Computed values

Formula	Symmetry	System	lab value	Functional	Remark	Result
WSeTe	-	2D sheet, under an in-plane biaxial strain of -2%	-	WC	-	calculated bandgap energy 1.39 eV
AgPd₂AuSb₂ (silver palladium gold antimonide)	P3m1	-	-	LDA	-	calculated bandgap energy 0.00 eV
Sr₂OI₂	Cmmm	-	-	r2SCAN	doubtful	directionally averaged hole effective mass (harmonic mean) 0.567 m_0
InGa₅SbAs₅	P3m1	biaxial ε_∥ = +2%, (0001) plane	-	r2SCAN	-	out-of-plane strain normal to (0001) -0.783 %
TaMoS₄ (tantalum molybdenum sulfide)	-	2D sheet, under an in-plane biaxial strain of +3%	-	PBE	-	work function Φ 6.05 eV
TaSbSe5	Pm	-	-	MACE-MPA-0 (machine-learned potential)	-	formation enthalpy -0.33 eV per atom
R8 Si	-	-	Si (diamond cubic, Fd-3m): highest zone-centre phonon = 520 cm⁻¹ (single crystal, micro-Raman)	LDA	without LO-TO splitting	highest optical phonon frequency at Γ 488 1/cm
B1 GaN	-	-	GaN (2H, P63mc): band gap = 3.44 eV (direct)	HSE06	-	calculated bandgap energy 1.89 eV
RbCuTiN₂ (rubidium copper titanium nitride)	P4̄m2	-3% uniaxial strain parallel to [100]	-	TPSS	-	calculated direct gap E_g,dir 1.199 eV
ordered Hg₀.₅Zn₀.₅Se₀.₅Te₀.₅	R3m	-	-	PBE	-	average volume per atom 30.4 Å3/atom
RbMoRuAs₂ (rubidium molybdenum ruthenium arsenide)	I4̄m2	-	-	AM05	-	density of electronic states g(E) within roughly 0.2 eV on either side of the Fermi level 0.609 states/eV per atom
Pb₂TiMnO₆ (lead titanium manganese oxide)	P4/mmm	-	-	PBEsol	-	density of electronic states g(E) within roughly 0.2 eV on either side of the Fermi level 0.153 states/eV per atom; spin polarization near E_F 93.66 %; largest atomic spin magnetic moment 2.679 μB